[HSE06, of the electrons alone, at long wavelengths] magnesite (magnesium carbonate) (R-3c): Δn = 0.171, real part of the refractive index = 1.616; vs experiment: size of the birefringence = 0.191 (magnesite, at 589 nm, uniaxial negative), refractive index = 1.65 (magnesite, orientation-averaged, visible, relative to air)
[r²SCAN+rVV10] rock-salt NaF (Fm-3m): atomic volume = 11.9 Å³/atom; vs experiment: volume = 12.44 Å³/atom (303 K, diffraction)
[AMSET (r²SCAN's bands fitted to HSE06's, with spin-orbit coupling)] InTiTaO6 (Pc), temperature: 300, bands: hse06, carriers: holes, doping: 19: thermoelectric power from AMSET for 10¹⁹ holes/cm³ at 300 K = 331 μV/K, maximum p-type power factor at 300 K from AMSET = 5.6 μW/(cm K²), dimensionless figure of merit at 300 K, optimized over hole concentration, for an assumed phonon thermal conductivity = 0.14
[r²SCAN+rVV10] Li2AuAlAs2 (Ibam): magnetization M = 0.00 Bohr magnetons per atom
[vdW-DF-cx] pilsenite (Bi4Te3) (R-3m): atomic volume = 33.7 Å³/atom; vs experiment: volume = 34.22 Å³/atom (diffraction)
[linear response in PBEsol] Hf3NbPb2C2 (P3m1): λ = 0.50
[r²SCAN+rVV10] Rb2TlInF6 (I4/m): atomic volume = 19.2 Å³/atom
[r2SCAN] CaTaN2 (P6_3/mmc): atomic volume = 12.0 Å³/atom